DFT results

L-Ta3LiO8
functional: hybrid DFT (HSE06)
remark: without LO-TO splitting
highest zone-center phonon frequency: 941 cm-1

rhombohedral Ga2Sr3O6 (space group R-3)
functional: r2SCANh
remark: without LO-TO splitting
highest zone-center phonon frequency: 819 cm-1

ZrNbO4 (space group C2/m)
functional: r2SCANh
remark: without LO-TO splitting
highest zone-center phonon frequency: 833 cm-1

orthorhombic ZnBaCl4 (space group Pnna)
functional: r2SCANh
remark: without LO-TO splitting
highest zone-center phonon frequency: 304 cm-1

monoclinic ScY7O12 (space group C2/c)
functional: r2SCAN0
remark: without LO-TO splitting
highest zone-center phonon frequency: 619 cm-1

orthorhombic Cd2MgS3 (space group Cmc21)
functional: r2SCANh
remark: without LO-TO splitting
highest zone-center phonon frequency: 342 cm-1

orthorhombic CrPrCaO4 (space group Cmc21)
functional: r2SCAN+U
remark: without LO-TO splitting
highest zone-center phonon frequency: 808 cm-1

SrThN2 (space group R-3m)
functional: r2SCANh
remark: without LO-TO splitting
highest zone-center phonon frequency: 509 cm-1

VLuO3 perovskite
functional: r2SCAN+U
remark: without LO-TO splitting
highest zone-center phonon frequency: 658 cm-1

MnZrO3 (space group R3c)
functional: DFT (r2SCAN)
remark: without LO-TO splitting
highest zone-center phonon frequency: 729 cm-1

orthorhombic LiSbO3 (space group Pnna)
functional: hybrid DFT (HSE06)
remark: without LO-TO splitting
highest zone-center phonon frequency: 802 cm-1

monoclinic BiLaCaSrO6 (space group Pc)
functional: r2SCANh
remark: without LO-TO splitting
highest zone-center phonon frequency: 628 cm-1

orthorhombic ScNdO3 (space group Pnma)
functional: PBE0
remark: without LO-TO splitting
highest zone-center phonon frequency: 675 cm-1
experiment: highest zone-centre phonon 667 cm⁻¹ (295 K, polarized Raman)

melilite-type CoSr2Ge2O7
functional: r2SCAN+U
remark: without LO-TO splitting
highest zone-center phonon frequency: 852 cm-1

orthorhombic Ba2GeO4 (space group Pnma)
functional: r2SCAN0
remark: without LO-TO splitting
highest zone-center phonon frequency: 806 cm-1

tetragonal CdAg2SiTe4 (space group I-4)
functional: r2SCAN+rVV10
remark: without LO-TO splitting
highest zone-center phonon frequency: 334 cm-1